Simulation summary

PET-OMat-S (machine-learned potential) run on CaTaFe4 (F-43m), hafnium at the tantalum position, 1 in 4 finished: substitution energy E_sub = -0.54 eV
DFT (r2SCAN) run on SnSiGe2 (R3m), (11-20) surface, 4.1 Å film, hydrogen-capped finished: ionisation energy = 5.12 eV
DFT-PBEsol run on Zn5S4Se (R3m) finished: lattice parameter a = 3.826 Å, lattice parameter c = 47.00 Å
DFT-PBEsol run on Hf3Zr2C5 (R-3m), scandium at the zirconium position, 16.7% Sc finished: DOS near EF (about ±0.4 eV) = 0.166 states/eV per atom
DFT (r2SCAN) run on α-mercury sulfide, arsenic at the sulfur position, 1 in 12 finished: lattice parameter a = 4.296 Å, lattice parameter c = 9.655 Å, ⟨d⟩ from the doped site to its 2 NNs = 2.500 Å, ΔV/V (per-atom volumes) = 0.667 %
r2SCAN+rVV10 run on Cs2AgAuO2 (Fmmm) finished: aggregate shear-wave velocity VS = 1.278 km/s, elastic-constant Debye temperature TD = 143.8 K
DFT-PBE run on Li2F (P-3m1), C substituting for F, 1 in 9 finished: DOS near EF (about ±0.4 eV) = 0.191 states/eV per atom
DFT-PBEsol run on ferroelectric lithium tantalate finished: E_f = -2.79 eV/atom; vs lab value: formation enthalpy -1416 kJ/mol, or -2.935 eV/atom (rhombohedral, powder, 298 K, oxide melt solution calorimetry with thermochemical cycle)
DFT (r2SCAN) run on CsNiCl3-type cesium cadmium bromide, (10-10) slab, 6.6 Å film finished: CBM depth below vacuum = 2.16 eV
DFT (r2SCAN) run on PtS (P42/mmc), (101) surface, 9.0 Å film finished: surface energy σ = 0.94 J/m2
DFT-PBEsol run on Sn3GeS2Se6, sheet (remark: doubtful) finished: CBM depth below vacuum = 5.43 eV
DFT-PBE run on MgZnO2 (P4/mmm), (110) surface, 6.4 Å film finished: CBM depth below vacuum = 3.46 eV
DFT-PBEsol run on rock-salt ScN (Fm-3m), C substituting for N, 1 in 16 finished: lattice parameter a = 4.476 Å, ⟨d⟩ from the doped site to its 6 NNs = 2.255 Å, ΔV/V (per-atom volumes) = 0.730 %
DFT-PBEsol run on Mg3ZnSnSiO8 (R3m) (remark: doubtful: two programs disagree under PBEsol) finished: hole effective mass mh* harmonically averaged over directions = 1.932 m0
PET-MAD-S 1.6 (machine-learned potential) run on Al2In3P3Sb2 (Cm) finished: Hill-averaged shear modulus GH = 29.82 GPa, isotropic Young's modulus in the Voigt–Reuss–Hill (VRH) scheme = 76.48 GPa, maximum zone-centre phonon frequency ω_max of the modelled cell = 407.6 cm⁻¹, excess enthalpy over a mechanical mixture of Cm In5P3Sb2 and Cm Al5P3Sb2 = 12.67 meV per atom, polycrystalline Poisson's ratio ν (Hill average) = 0.282, Vickers hardness (empirical model) = 4.502 GPa
DFT-PBE run on β-gallium oxide (C2/m), (100) slab, 17.9 Å film finished: CBM depth below vacuum = 4.73 eV; vs lab value: electron affinity 4 eV (single crystal, (100) face, photoemission spectroscopy)
DFT-PBE run on Ni2GeSi (P2_1), (100) slab, 14.0 Å film finished: E_vac − EF = 4.57 eV
LAK run on Sn2Si5Ge (P3m1), indium at the germanium position, 1 in 4 (remark: doubtful) finished: DOS near EF (about ±0.4 eV) = 0.102 states/eV per atom
HSE06@PBE run on PbSnO2 (P2_1/m) finished: theoretical electronic band gap = 1.20 eV
DFT-PBEsol run on Cu3TaSe2S2 (Cmm2) finished: E_f = -0.56 eV/atom
revPBE+D3(BJ) run on tetragonal bismuth oxyiodide, nanosheet, 1 layer finished: theoretical electronic band gap = 1.64 eV; vs lab value: bulk BiOI (matlockite (PbFCl type), P4/nmm): band gap 1.89 eV (single crystal, indirect)
DFT (r2SCAN) run on YLuS3 (R32) finished: average volume per atom = 24.6 Å3/atom
SCAN run on GeSiC2 (R3m), (11-20) surface, 7.9 Å film finished: theoretical electronic band gap = 0.00 eV
DFT-PBEsol run on Sb4SeTe5, neutral vacancy on the tellurium sublattice (site 1 of 3) in a sheet, 20-atom cell (remark: doubtful) finished: CBM depth below vacuum = 4.24 eV
DFT-PBEsol run on BeGeAs2 (R3m) finished: average volume per atom = 19.7 Å3/atom
DFT-PBE run on zinc telluride (ZnTe) (Imm2), neutral vacancy on the tellurium sublattice, under -3% of biaxial strain in the (110) plane, 32-atom cell finished: theoretical largest gap near EF = 1.542 eV, theoretical energy of the lowest unoccupied state relative to the highest occupied state = 1.542 eV; vs lab value: undoped ZnTe (F-43m): band gap 2.26 eV (bulk)
DFT-PBEsol run on NiSi (Pmmn), (100) surface, 8.9 Å film finished: surface energy σ = 1.79 J/m2
DFT (LDA) run on cubic silver oxide (Pn-3m), (111) slab, 10.9 Å film finished: ionisation energy = 5.38 eV
DFT-PBEsol run on Zn3S2Se (P3m1), (11-20) surface, 7.7 Å film finished: ionisation energy = 5.92 eV
DFT-PBEsol run on Sc3In2N5 (Immm), (010) surface, 6.9 Å film finished: surface energy σ = 1.07 J/m2
DFT-PBE run on LaIr2As2 (P4/nmm), (110) slab, 6.5 Å film finished: DOS near EF (about ±0.2 eV) = 0.579 states/eV per atom
PBEsol+D3(BJ) run on Al2GaP2As (P3m1), (11-20) surface, 3.9 Å film finished: theoretical electronic band gap = 1.99 eV